FePd₄Si₂ (R3̄m) by PET-OMat-S (machine-learned potential) → heat of formation -0.41 eV/atom
Ni₅Cu₄Ge₂Sb (P3m1) by PET-OMat-S (machine-learned potential) → heat of formation -0.06 eV/atom
Al₂Ga₂N₂PAs (Amm2), Amm2 order with 50% unlike pairs by DFT (PBEsol) → heat of formation -0.44 eV/atom
Y₈C₂BiAs₃ (Amm2) by HSE06 hybrid DFT (remark: doubtful: it includes the strain energy of another functional's geometry) → heat of formation -0.94 eV/atom
NaCu₃S₂ (R3̄m) by HSE06 hybrid DFT (remark: doubtful: it includes the strain energy of another functional's geometry) → heat of formation -0.41 eV/atom
Sr₂Mg₂SiGe (P2₁/m) by HSE06 hybrid DFT (remark: doubtful: it includes the strain energy of another functional's geometry) → heat of formation -0.52 eV/atom
ordered ScTe₀.₇₅Se₀.₂₅ (Fm3̄m) by r2SCAN meta-GGA → heat of formation -1.36 eV/atom
Ti₃Ru₅ (P4/mmm) by r2SCAN meta-GGA → heat of formation -0.43 eV/atom
Ca₄TiSiO₈ (Cmmm) by SevenNet-0 (machine-learned potential) → heat of formation -3.03 eV/atom
Pd₄AgGa (Cmmm) by MACE-MPA-0 (machine-learned potential) → heat of formation -0.30 eV/atom
CuAu-ordered CuInS₂ by r2SCAN meta-GGA → heat of formation -0.65 eV/atom; vs observed: CuInS2 (I-42d): formation enthalpy -222 kJ/mol (give or take 0.034, from 902 to 1,110 K, by Knudsen-cell mass spectrometry)
Sr₃Pd (P6₃22) by DFT (PBEsol) → heat of formation -0.33 eV/atom
La8W2Te4SeS (C2/m) by r2SCAN meta-GGA → heat of formation -1.15 eV/atom
CsLiInBi (R3m) by r2SCAN meta-GGA → heat of formation -0.44 eV/atom
Co₆Mn₅Fe (C2/m) by HSE06 hybrid DFT (remark: doubtful: it relaxed to a cell whose proportions differ from the given one's by over 8%) → heat of formation -0.14 eV/atom
MoCu3Co2 (P-6m2) by DFT (PBEsol) → heat of formation 0.28 eV/atom
Ag₂CdGeS₃Te (Pc) by r2SCAN meta-GGA → heat of formation -0.36 eV/atom
Mn₄Pd₈MgZnBi₂ (C2/m) by r2SCAN meta-GGA → heat of formation -0.43 eV/atom
CrAl₂ (P6/mmm) by PET-OMat-S (machine-learned potential) → heat of formation 0.04 eV/atom
Co5GaAl4 (P4/mmm) by DFT-LDA (remark: doubtful: it includes the strain energy of another functional's geometry) → heat of formation -0.62 eV/atom
AgRa2ReO6 (Fm-3m) by r2SCAN meta-GGA → heat of formation -2.14 eV/atom
MoPtAu (Cmmm) by HSE06 hybrid DFT → heat of formation 0.00 eV/atom
C25H23NO (C2) by PBEsol+D3(BJ) (remark: doubtful: it includes the strain energy of another functional's geometry) → heat of formation -0.05 eV/atom
ZrPtS₄ (C2/m) by MACE-MPA-0+D3(BJ) (machine-learned potential) → heat of formation -0.94 eV/atom
SrHOBr (P6₃mc) by r2SCAN meta-GGA → heat of formation -2.26 eV/atom
Zn₂Hg₂SSe₃ (P3m1) by r2SCAN meta-GGA → heat of formation -0.52 eV/atom
BaMgO₂ (P4/nmm) by SevenNet-l3i5 (machine-learned potential) → heat of formation -2.56 eV/atom
TiNb3Co8 (P3m1) by WC (remark: doubtful: it includes the strain energy of another functional's geometry) → heat of formation -0.24 eV/atom
Ca₄N₂HCl (R3̄m) by PET-OMAD-S (machine-learned potential) → heat of formation -1.29 eV/atom
TiV₂TaSi₄ (Pmm2) by PET-OMAD-S (machine-learned potential) (remark: doubtful: it relaxed to a cell whose proportions differ from the given one's by over 8%) → heat of formation -0.43 eV/atom
CsVI₆ (F4̄3m) by PET-OMat-S (machine-learned potential) → heat of formation -0.72 eV/atom
K₇Ag₅Sb₄O₁₆ (P2) by DFT (PBEsol) → heat of formation -1.23 eV/atom